| Crystal | Space group | System | Functional | Volume [Å³ per atom] | observed |
|---|---|---|---|---|---|
| Pb3CdS4 | R-3m | +1% biaxial strain in the (0001) plane | PBE | 25.7 | - |
| Ti2Ni2InP | R3m | - | PET-OMat-S+D3(BJ) (machine-learned potential) | 15.1 | - |
| cubic CdSe | F-43m | - | PBEsol | 28.3 | CdSe (P63mc): volume 28.05 Å³/atom (diffraction) |
| anatase HfO2 | I41/amd | -3% biaxial strain in the (001) plane | PET-OMAD-S (machine-learned potential) | 13.5 | unstrained HfO2 (P21/c): volume 11.53 Å³/atom (diffraction) |
| CdHg4Se5 | I-4m2 | - | PET-OMat-S (machine-learned potential) | 30.6 | - |
| thortveitite (Sc2Si2O7) | C2/m | +2% biaxial strain in the (001) plane | rigid-ion Morse (force field) | 11.9 | unstrained Sc2Si2O7 (C2/m): volume 11.47 Å³/atom (diffraction) |
| stannite Ag2ZnSnS4 | - | -1.5% biaxial strain in the (110) plane | optB88-vdW | 23.6 | - |
| L21 VCo2Sn | - | - | PBEsol | 13.1 | volume 13.37 Å³/atom (diffraction) |
| MnFeCo3Ni3 | P4mm | - | MEAM (force field) | 11.2 | - |
| NaTaS3 | R3c | - | PBE | 21.7 | - |
| MoWO6 | P4mm | - | LDA | 13.6 | - |
| Ti3GaN4 | Pm-3m | - | GFN1-xTB (tight binding) | 8.7 | - |
| Li3Ni11As7 | Pm | - | PBE | 13.4 | - |
| Ir2Si | P63/mmc | at 20 GPa | LDA | 12.6 | - |
| tetragonal Sr2MgWO6 | - | +2% biaxial strain in the (001) plane | r²SCAN | 12.7 | - |
| GaBP2 | R3m | - | PBEsol | 15.9 | - |
| GdAu3Al7 | R-3c | - | PBE+U | 18.3 | volume 17.76 Å³/atom (diffraction) |
| PbGe5C2 | P3m1 | at 16 GPa | PBEsol | 15.3 | - |
| Ga3AlAs3Sb | Pmm2 | - | PET-OMAD-S (machine-learned potential) | 24.2 | - |
| Si3Ge2Sn | Imm2 | -1% biaxial strain in the (001) plane | GFN1-xTB (tight binding) | 24.0 | - |
| ZrNbCN | P4/mmm | -0.5% biaxial strain in the (001) plane | PBEsol | 11.4 | - |
| KLaFeTaO6 | F-43m | - | r²SCAN | 12.5 | - |
| Au | I4/mmm | - | PBEsol | 17.4 | Au (Fm-3m): volume 16.88 Å³/atom (293 K, diffraction) |
| YGaN2 | P3m1 | - | PBEsol | 14.6 | - |
| MgZn | P63/mmc | +1% biaxial strain in the (0001) plane | PBEsol | 17.6 | - |
| MgCd2 | Fd-3m | - | PET-OMAD-S (machine-learned potential) | 21.6 | - |
| In3AlP3As | P3m1 | - | GFN1-xTB (tight binding) | 25.3 | - |
| rock-salt SnP | - | - | r²SCAN | 21.3 | - |
| Pb2HfSnO6 | P4/mmm | - | PBE | 14.1 | - |
| Ti2Ta2Ir5Ni | P4mm | - | PET-OMat-S (machine-learned potential) | 15.3 | - |
| Zn2Hg2S3Se | Pmm2 | +1.6% uniaxial strain along [100] | Stillinger-Weber (force field) | 23.3 | - |
| Hg2ZnTe3 | C2 | -0.5% uniaxial strain along [100] | PBE | 31.9 | - |